First-principles data

PET-OMAD-S (machine-learned potential) predicts that intermetallic V2Ir3Hg in #123 (remark: without LO-TO splitting) has a highest zone-center phonon frequency of 286 cm⁻¹. HSE06+D3 predicts that C4H8N2S2 in #15 has a mean electron effective mass of 1.03 electron masses. HSE06 predicts that WPt4Ag3 in I4/mmm has a volume of 16.0 Å³ per atom. r2SCAN predicts that FeGa12 in Im-3 (on the lattice of FeAl12) has a density of states within about 0.4 eV of the Fermi level of 0.332 states/eV per atom. r2SCAN gives CsKCuBrCl6 in P4/nmm a hole mass (harmonic mean over directions) of 0.622 m_e and an energy relative to the I-4m2 order of -3.057 meV/atom. r2SCAN predicts that ordered Hf0.5Ti0.5TaO4 in #10 has a density of states within about 0.4 eV of the Fermi level of 0.289 states/eV per atom, a spin polarisation near the Fermi level of 69.93 % and a largest spin moment on one atom of 0.928 μB. revTPSS gives Hf2NbSe2Te4 in #156 (remark: doubtful: it includes the strain energy of another functional's geometry) a formation energy of -0.88 eV per atom. MACE-MPA-0 (machine-learned potential) predicts that intermetallic MoCo5Al2 in #166 (remark: without LO-TO splitting) has a highest zone-center phonon frequency of 304 cm⁻¹. HSE12 predicts that hafnium indium phosphide (Hf2InP) in #194 has a calculated band gap of 0.00 eV. mBEEF predicts that CsRb2RhO4 in I-4m2 has a net magnetic moment of 0.25 μB per atom. PBEsol predicts that Nb4CoPt3Al4 in Pm (-1.6% uniaxial strain along [010]) has a density of states within about 0.4 eV of the Fermi level of 0.610 states/eV per atom, an energy relative to the unstrained cell of 0.919 meV/atom and a uniaxial stress, positive in tension of -1.208 GPa. MACE-MPA-0 (machine-learned potential) predicts that intermetallic Ru3Ir2Ni2 in #166 has an elastic constant C44 of 127.7 GPa, a Poisson's ratio (Hill average) of 0.273, a longitudinal speed of sound in a polycrystal of 5.820 km/s, a transverse speed of sound in a polycrystal of 3.255 km/s and an elastic Debye temperature of 454.1 K. HSE06 gives sodium calcium tantalum oxide (NaCa4Ta3O12) in #229 a mean electron effective mass of 0.69 electron masses. PET-OMat-S (machine-learned potential) predicts that Pd2PSb2Cl in P21 has a volume of 21.1 Å³ per atom. r2SCAN gives intermetallic CoNi5 in #65 (on the lattice of CoPd5) a density of states within about 0.2 eV of the Fermi level of 1.261 states/eV per atom, a spin polarisation near the Fermi level of -77.31 % and a largest spin moment on one atom of 2.207 μB. Experiment gives unstrained Nb (Im-3m) a band gap of 0 eV (a metal, no gap). HISS+SOC gives bcc niobium (+1.6% biaxial strain in the (110) plane, other dimensions held) a calculated band gap of 0.00 eV. HSE06 gives chalcopyrite zinc tin phosphide in #122 (-2% biaxial strain in the (001) plane) a volume of 22.3 Å³ per atom. RS-DDH predicts that C6H2B2Cl2Se4 in #2 has a calculated smallest direct gap of 4.982 eV. LAK predicts that intermetallic Mg3Y4Ga in #123 (+4.5% biaxial strain in the (001) plane) has a calculated band gap of 0.00 eV. PBEsol predicts that barium iron cobalt phosphide (BaFeCoP2) in #119 has a density of states within about 0.4 eV of the Fermi level of 0.541 states/eV per atom. mBJ gives KO in Cmce (+1.5% uniaxial strain along [100], other dimensions held) a calculated smallest direct gap of 5.810 eV. HSE06 predicts that sodium silver hafnium telluride (NaAg3HfTe4) in #215 (+2.4% uniaxial strain along [001]) has a volume of 33.4 Å³ per atom. PBEsol gives zirconium palladium germanide (ZrPdGe) in #62 a bulk modulus of 167 GPa. PBEsol predicts that calcium aluminum bismuth oxide (Ca2AlBiO6) in #87 has a volume of 11.8 Å³ per atom. PET-OMat-S (machine-learned potential) gives scandium bismuth sulfide (ScBiS3) in #2 (P-1 order with 75% unlike pairs) a shear modulus (Hill average) of 19.28 GPa, a Young's modulus (Hill average) of 49.27 GPa, a highest zone-centre vibration of the computed cell of 314.1 cm⁻¹, an energy relative to the P21/m order of 39.80 meV/atom, a Poisson's ratio (Hill average) of 0.278 and a longitudinal speed of sound in a polycrystal of 3.701 km/s. HSEsol predicts that uranium gold antimonide (UAuSb2) in #129 (+3% biaxial strain in the (001) plane) has a calculated band gap of 0.00 eV. PBEsol gives intermetallic TaMo2Pt2Al4 in #21 (at 4 GPa) a density of states within about 0.2 eV of the Fermi level of 0.790 states/eV per atom. In the lab, C (Fd-3m) shows a volume of 5.67 Å³/atom (diffraction). r2SCAN predicts that M-carbon (C) has a volume of 5.9 Å³ per atom. r2SCAN predicts that NaLi3ZrSe2S2 in Cmm2 has a formation energy of -1.48 eV per atom. r²SCAN+rVV10 predicts that ordered ZrPtS1.5Se2.5 in #6 has a median energy of the optical transitions of 2.726 eV. r²SCAN+SOC predicts that intermetallic Nb3Pt2 in #139 has a calculated band gap of 0.00 eV. r2SCAN gives HfZrV6Ge4 in Amm2 (-2.4% biaxial strain in the (001) plane) a volume of 14.9 Å³ per atom.